Computed values

crystal & symmetry & system & method & remark & theoretical lowest direct bandgap [eV] & experimental value \\
\hline
open-framework Si (Si24) & Cmcm & at 8 GPa & HSE06@PBE & - & 0.971 & Si (Cmcm) at ambient pressure: smallest direct gap 1.51 eV (single crystal, optical absorption) \\
InGaAl₂Sb₄ & Cm & - & HSE06@PBE & - & 0.744 & - \\
GaAl₂As₂Sb & P3m1 & - & DFT-PBE & doubtful: the gap is so narrow that the bands may be crossed or inverted & 0.079 & - \\
ZrGe₃O₈ & Pm & - & DFT-PBEsol & - & 3.383 & - \\